MgBaTe4 (space group P21/c) was studied in LDA (remark: doubtful: it includes the strain energy of another functional's geometry), where its formation energy per atom equals -0.78 eV/atom.

Within GGA-PBE, TiGeSiN4 (space group Pm) (remark: doubtful: it includes the strain energy of another functional's geometry) is found to have a formation energy per atom of -0.68 eV/atom.

AlScYN3 (space group I4mm) was studied in optB86b-vdW (remark: doubtful: it includes the strain energy of another functional's geometry), where its formation energy per atom equals -1.62 eV/atom.

Within GGA-PBE, ReMoS2Se2 (space group P3m1) (remark: doubtful: it includes the strain energy of another functional's geometry) is found to have a formation energy per atom of -0.47 eV/atom.

Within LAK, Al2GaYN4 (space group Cm) is found to have a formation energy per atom of -1.19 eV/atom.

Within SevenNet-0 (machine-learned potential), ordered Hf0.5Ti0.5Si0.5Ge0.5 (space group Pm) is found to have a formation energy per atom of -0.72 eV/atom.

Mn3Ru3In2C2 (space group P4mm) was studied in GGA-PBEsol, where its formation energy per atom equals 0.00 eV/atom.

Within LDA, ordered PbHf0.5Ti0.5O3 (space group P4/mmm) is found to have a formation energy per atom of -2.77 eV/atom.

Measurements on Si3N4 (P63/m) find a formation enthalpy of -828 kJ/mol (powder, 298.15 K, fluorine combustion calorimetry). Within vdW-DF-cx, beta-Si3N4 (space group P63/m) (remark: doubtful: it includes the strain energy of another functional's geometry) is found to have a formation energy per atom of -1.33 eV/atom.

Within PBE+D3(BJ), BiAgPI (space group R3m) is found to have a formation energy per atom of -0.13 eV/atom.

Within rev-vdW-DF2, ordered In0.5Al0.5BN2 (space group P3m1) is found to have a formation energy per atom of -0.04 eV/atom.

Within PET-OMat-S (machine-learned potential), SnTe2 (space group Fd-3m) is found to have a formation energy per atom of -0.12 eV/atom.

CuMnV2Se7 (space group C2) was studied in PET-OMat-S (machine-learned potential), where its formation energy per atom equals -0.33 eV/atom.

ordered Ba0.5Sr0.5ZrO3 (space group Amm2) was studied in WC (remark: doubtful: it includes the strain energy of another functional's geometry), where its formation energy per atom equals -3.48 eV/atom.

Within MACE-MPA-0 (machine-learned potential), ordered Ga0.5Al0.125In0.375Sb (space group R3m) is found to have a formation energy per atom of -0.14 eV/atom.

Within GGA-PBE, W2CO (space group P-6m2) is found to have a formation energy per atom of -0.29 eV/atom.

Within optB88-vdW, TaSiC2 (space group R3m) (remark: doubtful: it includes the strain energy of another functional's geometry) is found to have a formation energy per atom of -0.02 eV/atom.

Within GGA-PBE, Ga2InAs2Sb (space group P3m1) is found to have a formation energy per atom of -0.18 eV/atom.

ordered Mg0.5Cd0.25Zn0.25O (space group P4/mmm) was studied in r²SCAN (remark: doubtful: it includes the strain energy of another functional's geometry), where its formation energy per atom equals -2.09 eV/atom.

Within GGA-PBEsol, a sheet of InSb3Se6 is found to have a formation energy per atom of -0.30 eV/atom.

Within PET-MAD-S 1.6 (machine-learned potential), C3GeSi6 (space group R3m) is found to have a formation energy per atom of 0.29 eV/atom.

Sn2GeSi (space group P3m1) was studied in GGA-PBE, where its formation energy per atom equals 0.10 eV/atom.

Within LDA, HgCd6Te7 (space group R3m) is found to have a formation energy per atom of -0.26 eV/atom.

ordered In0.5Ga1.5O3 (space group R3) was studied in MACE-MPA-0 (machine-learned potential), where its formation energy per atom equals -1.90 eV/atom.

When FeSi (P213) is measured, the formation enthalpy is -0.416 eV/atom (298 K, listed as formation energy). FeSi (space group P63/mmc) (starting model isostructural with NiAs) was studied in MACE-MPA-0 (machine-learned potential), where its formation energy per atom equals -0.37 eV/atom.

Within GGA-PBE, CoAuB2 (space group Amm2) is found to have a formation energy per atom of 0.32 eV/atom.

Within SevenNet-0 (machine-learned potential), BiTaO4 (space group I41/amd) is found to have a formation energy per atom of -2.16 eV/atom.

WSiC2 (space group P3m1) was studied in GGA-PBE, where its formation energy per atom equals 0.27 eV/atom.

Within PET-OMat-S (machine-learned potential), CdBaSb2 (space group I4/mmm) is found to have a formation energy per atom of -0.60 eV/atom.

Within GGA-PBEsol, ordered Ti0.75Zr0.25O2 (space group Cmmm) is found to have a formation energy per atom of -3.04 eV/atom.

Ta2Zr3Si3 (space group P63/mcm) was studied in GGA-PBEsol, where its formation energy per atom equals -0.84 eV/atom.

Within PET-OMAD-S (machine-learned potential), HfWTa4C6 (space group P3m1) is found to have a formation energy per atom of -0.62 eV/atom.